Calculated properties

| formula | space group | system | functional | remark | result | observed |
|---|---|---|---|---|---|---|
| Co3Te4 | Fd-3m | +3% biaxial strain in the (001) plane | PBEsol | - | mean density of states in a window of roughly ±0.4 eV centred on E_F 0.706 states/eV per atom; max. atomic spin moment m_s 0.002 μB | - |
| BSb | P63/mmc | - | LDA | - | heat of formation 0.89 eV per atom | - |
| Be₁₂Cr | I4/mmm, tetragonal | - | PBE | - | net magnetization 0.12 Bohr magnetons per atom | saturation moment per atom = 0.023 μB (Mn12Th type) |
| AlB₅As₆ | Amm2, orthorhombic | - | GFN1-xTB (tight binding) | - | volume 17.4 Å3/atom | - |
| L10 NiFe | P4/mmm, tetragonal | under 10 GPa | PBE | - | volume 10.8 Å3/atom | NiFe (P4/mmm) at ambient pressure: volume = 11.49 Å³/atom (diffraction) |
| IrCoNiSi6 | I4mm | - | MACE-MPA-0 (machine-learned potential) | without LO-TO splitting | ω_max(Γ) 359 cm-1 | - |
| CrFeZnTl | P4mm, tetragonal | - | SevenNet-0 (machine-learned potential) | not the ground state | G_Hill 15.81 GPa; Young's modulus (Voigt–Reuss–Hill average) 45.02 GPa; elastic constant C11 116.0 GPa; elastic constant C12 110.8 GPa; elastic constant C13 81.39 GPa; elastic constant C33 111.0 GPa | - |
| h-BN | P63/mmc | +1% uniaxial strain along [0001] | r2SCAN+rVV10 | - | lattice parameter along the a axis 2.501 angstrom; c 6.597 angstrom; density ρ 2.306 g/cm^3; average nearest-neighbor distance 1.444 angstrom; minimum distance from B to its nearest neighbors 1.444 angstrom; first-shell B bond distance (max.) 1.444 angstrom | unstrained BN (graphite-like layered, P63/mmc): a = 2.49 Å; unstrained BN (h-BN, P63/mmc): density = 2.27 g/cm³ |
| HfZrGe₂O₈ | I-4, tetragonal | under 10 GPa | PBE | - | calculated minimum vertical band gap 4.176 eV | - |
| RuCoP₃ | P-4c2, tetragonal | - | PBE | - | net magnetization 0.00 Bohr magnetons per atom | - |
| cubic BaSnO3 | Pm-3m | - | WC | - | calculated minimum vertical band gap 0.800 eV | smallest direct gap = 3.1 eV (cubic perovskite, single crystal, optical transmission) |
| Si₅Ge₃ | P-43m, cubic | -1% isotropic strain within the (110) plane | B3LYP | - | calculated minimum vertical band gap 1.581 eV | - |
| Hg₄PbSiP₄ | Amm2, orthorhombic | using the Au₄PbSiP₄ cell parameters | PBEsol | - | average nearest-neighbor distance 2.509 angstrom; average distance from the Hg site to the atoms in its nearest-neighbour shell 2.747 angstrom | - |
| bct Sn | I4/mmm | - | PET-MAD-S 1.6 (machine-learned potential) | - | volume 26.9 Å3/atom | volume = 29.51 Å³/atom (diffraction) |
| TiSiO4 | C2221 | - | rigid-ion Morse (force field) | - | G_Hill 25.27 GPa; Young's modulus (Voigt–Reuss–Hill average) 36.28 GPa; ν_VRH -0.282; longitudinal sound velocity v_l (polycrystalline) 4.502 km s⁻¹; polycrystalline shear wave velocity 3.516 km s⁻¹; Debye temperature Θ_D from the average sound velocity 418.6 K | - |
| MnFeCo6 | P4/mmm | - | PBE | doubtful | c 7.059 angstrom | - |
| 2H-GaSb | - | +1% isotropic strain within the (10-10) plane | PET-OMat-S (machine-learned potential) | - | strain energy 1.668 meV/atom; average in-plane stress (σ_xx + σ_yy)/2 (tensile > 0) 0.884 GPa | - |
| LaAgTa2O7 | I-4m2 | - | PBEsol | - | hole effective mass (harmonic mean over directions) 1.929 mₑ | - |
| BaPbSn₂O₆ | P4/mmm, tetragonal | +1% axial strain in the [100] direction | SevenNet-l3i5 (machine-learned potential) | - | volume 14.5 Å3/atom | - |
| CuCrAsI | R3m, rhombohedral | +2% isotropic strain within the (0001) plane | PBE | - | volume 23.3 Å3/atom | - |
| W₂MoReS₈ | P-6m2, hexagonal | - | PBE+D3(BJ) | - | heat of formation -0.83 eV per atom | - |
| In₂PAs | P3m1, trigonal | - | PET-MAD-S 1.6 (machine-learned potential) | - | compression modulus 61 GPa | - |
| CsCl-type RbI | Pm-3m | +2% biaxial strain in the (001) plane, other dimensions held | RPBE | without LO-TO splitting | ω_max(Γ) 30 cm-1 | RbI (Fm-3m): highest zone-centre phonon = 76 cm⁻¹ (film, far-infrared transmission) |
| Sn4S5Se3 | Cm | Cm order with 46% unlike pairs | MACE-MPA-0 (machine-learned potential) | doubtful: it includes the strain energy of another functional's geometry | heat of formation -0.35 eV per atom | - |